Simulation summary

| Formula | Symmetry | System | observed | Theory | Remark | Result |
|---|---|---|---|---|---|---|
| Mo1 Re5 Ti4 | P4/mmm | - | - | r²SCAN | - | modulus of rigidity 102 GPa; Young's modulus (Y) 270 GPa |
| Be1 Mg1 Te2 | I-42d | - | - | Boltzmann equation in r2SCAN | - | coherence fraction κ$_C$/(κ$_P$ + κ$_C$) at 300 K from r2SCAN BTE calculations 0.71 %; ratio of maximum to minimum directional lattice thermal conductivity at 300 K from the Boltzmann transport equation with the r2SCAN functional 1.14; minimum over directions of the r2SCAN lattice thermal conductivity (LTC) at 300 K 14.6 W/m·K; mean fractional phonon linewidth at T = 300 K from r²SCAN Boltzmann transport calculations 0.50 %; isotropic average of the lattice thermal conductivity tensor at 300 K (Boltzmann transport, r2SCAN meta-GGA) 16.02 W/m·K |
| Hg1 Mg1 Se2 | I-42d | - | - | r²SCAN | - | ΔH$_f$ -0.85 eV per atom |
| Cl2 Te2 Th1 | C2/m | - | - | HSE06 | - | ΔH$_f$ -1.64 eV per atom |
| As2 Ca1 Mn2 | P-3m1 | start: HSE06 | - | spin-polarised G0W0 from HSE06 | - | height of the lowest empty d state above the conduction band bottom from one-shot GW on top of HSE06 0.00 eV |
| Ge2 Mn6 Sn4 Tb1 | P6/mmm | - | - | r²SCAN | - | volume 17.9 A^3/atom |
| chromium sesquiselenide | P-31c | - | Cr2Se3 (R-3): ordered moment 2.6 μB (for Cr, 6.5 K, quoted from the magnetic structure study of Adachi et al.) | r²SCAN | - | maximum local magnetic moment 3.03 μB; net magnetization 0.68 T; magnitude of the spin polarization at the Fermi level 100 %; ferromagnetic stabilization energy relative to the lowest competing magnetic order 15 meV per magnetic atom |
| P1 Sb3 Sn2 Zn2 | C2 | - | - | HSE06 | - | computed electronic band gap 0.57 eV |
| C1 Rh1 V2 | P6$_3$/mmc | - | - | r²SCAN | - | bulk modulus B$_0$ 259 GPa |
| rock-salt calcia | - | - | - | HSE06 | - | lattice thermal conductivity along the most conductive direction at 300 K from the Boltzmann transport equation with HSE06 25.48 W/m·K |
| Ga1 S1 Sc2 | Cmcm | temperature: 300, grain: 1 | - | r2SCAN+rVV10 | without scattering by electrons; metallic, and in good metals electrons carry most of the heat; the lattice part leaves out scattering by electrons, so may be too high | largest principal value of the r2SCAN BTE lattice thermal conductivity tensor at 300 K 15.63 W/m·K; isotropic average of the lattice thermal conductivity tensor at 300 K without isotopic disorder (phonon Boltzmann equation, r2SCAN meta-GGA) 12.69 W/m·K; aa component of the lattice thermal conductivity tensor at 300 K (BTE with r2SCAN force constants) 13.64 W/m·K; r2SCAN lattice thermal conductivity κ$_L$ in the b direction at 300 K from the phonon Boltzmann equation 8.22 W/m·K; c-axis phonon thermal conductivity κ$_{ph}$ at T = 300 K (Boltzmann transport equation, r²SCAN meta-GGA) 15.63 W/m·K |
| Ca3 Co1 Nb2 O9 | P2$_1$/c | - | - | HSE06 | - | computed electronic band gap 3.57 eV |